[r2SCANh] Li2BeSi2Te2Se4 [Fdd2]: computed least direct gap = 2.99 eV, computed band gap with spin-orbit coupling = 2.72 eV, density = 4.03 g/cm³, energy above competing phases = 30 meV/atom
[HSE06] K2MgSnO4 [P2/c]: computed least direct gap = 4.65 eV, density = 4.42 g/cm³, energy above competing phases = 25 meV/atom
[HSEsol] Al2SbAs [I-42d]: computed least direct gap = 1.74 eV, computed band gap with spin-orbit coupling = 1.59 eV, density = 4.09 g/cm³, energy above competing phases = 17 meV/atom
[HSE06] Mo7Sb8S14 [P3]: computed least direct gap = 0.95 eV, computed band gap with spin-orbit coupling = 0.66 eV
[HSE06] Cu2CdGe3S8 [P-4]: computed least direct gap = 2.28 eV, computed band gap with spin-orbit coupling = 2.27 eV
[HSE06] BaBAsO5 [P3121]: computed least direct gap = 5.82 eV, computed band gap with spin-orbit coupling = 5.82 eV
[HSE06] CsAgTe [C2/m]: computed least direct gap = 1.65 eV
[HSE06] Sc2V6O9 [C2/m]: computed least direct gap = 2.57 eV, density = 5.00 g/cm³, energy above competing phases = 29 meV/atom
[HSE06] AgTa3V2O13 [P1]: computed least direct gap = 3.82 eV
[HSE06] NaAlO2 [Cm]: computed least direct gap = 4.77 eV
[HSE06] Cd2SiO4 [Pnma]: computed least direct gap = 3.35 eV, computed band gap with spin-orbit coupling = 3.34 eV
[HSE06] CdSb2O6 [P321]: computed least direct gap = 3.01 eV, computed band gap with spin-orbit coupling = 2.93 eV [observed: CdSb2O6 (P-31m): band gap 3.48 eV (powder, diffuse reflectance)]